r2SCAN linear response gives Fe5CoGe2 (Pn-3m) (transition: Curie) a T<sub>C</sub>^MFA (linear response) of 1607 K, a Curie-Weiss temperature from linear response of 1564 K and a spin-wave bandwidth (linear response) of 789 meV.

r2SCAN linear response predicts that NiSbV (#216) (transition: Curie) has a T<sub>C</sub>^MFA (linear response) of 875 K, a Curie-Weiss temperature from linear response of 875 K, a spin-wave bandwidth (linear response) of 306 meV and a spin wave stiffness coefficient calculated by the linear-response method of 702 meV Å².

In experiments on Co2MnSi (Fm-3m), the Curie-Weiss temperature is 1044 K and the spin stiffness is 466 meV Å² (from 5 to 400 K, from magnetisation by Bloch's law, on a single crystal). r2SCAN linear response gives Heusler Co2MnSi (Fm-3m) (transition: Curie) a T<sub>C</sub>^MFA (linear response) of 1565 K, a Curie-Weiss temperature from linear response of 1274 K, a spin-wave bandwidth (linear response) of 797 meV and a spin wave stiffness coefficient calculated by the linear-response method of 738 meV Å².